{"formula": "Ra2Ca2Bi2O", "sg": "Imm2, No. 44", "xc": "HSE06", "computed Eg [eV]": 0.8}
{"formula": "matlockite-type BiOI", "xc": "HSE06", "computed Eg [eV]": 2.3, "experimental value": "band gap 1.75 eV (tetragonal matlockite (PbFCl type))"}
{"formula": "delafossite LaCuO2", "sg": "R-3m, No. 166", "xc": "r2SCAN+rVV10", "computed Eg [eV]": 2.7}
{"formula": "sulvanite-type Cu3TaS4", "sg": "P-43m", "xc": "DD-r2SCANH with spin-orbit coupling", "computed Eg [eV]": 3.1, "experimental value": "band gap 2.75 eV (powder, optical measurement)"}
{"formula": "PdCu5", "sg": "F-43m, No. 216", "xc": "PBE", "computed Eg [eV]": 0.0}
{"formula": "NaGa2F7", "sg": "Imma, No. 74", "xc": "r2SCAN", "computed Eg [eV]": 6.0}
{"formula": "ZrGe2", "sg": "Cmcm, No. 63", "xc": "r2SCAN", "computed Eg [eV]": 0.0, "experimental value": "band gap 0 eV (oC12 (ZrSi2), a metal, no gap)"}
{"formula": "chalcopyrite-type CuPN2", "xc": "DD-r2SCANH with spin-orbit coupling", "computed Eg [eV]": 3.6}